Computed values

Pt5Cu [Cmmm, no. 65] was studied in SCAN+rVV10, where its theoretical band gap equals 0.00 eV.
Within DD-RSH-CAM, potassium azide (KN3) [R-3m, no. 166] (+6.75% shear deformation between [1-100] and [11-20]) is found to have a theoretical band gap of 8.00 eV.
BaCu2 [Cmmm] was studied in HSE06, where its theoretical band gap equals 0.00 eV.
D019 Ni3In (uniaxial [1-100] strain of -2.4%) was studied in HSE06 (remark: doubtful: the cell isn't fully relaxed), where its theoretical band gap equals 0.00 eV. As measured, unstrained Ni3In (P63/mmc) has a band gap of 0 eV (a metal, no gap).
CaY2SnO6 [R3] (+4.5% biaxial strain in the (10-10) plane, other dimensions held) was studied in B3PW91, where its theoretical band gap equals 5.06 eV.
Within HISS, HfSe [P63/mmc] is found to have a theoretical band gap of 0.00 eV.
CaSn2O5 [C2/c] was studied in r2SCANh, where its theoretical band gap equals 3.12 eV.
Cd3ZnSe3Te [Pm, no. 6] ((010) biaxial strain, ε = -1.6%) was studied in r2SCAN, where its theoretical band gap equals 1.23 eV.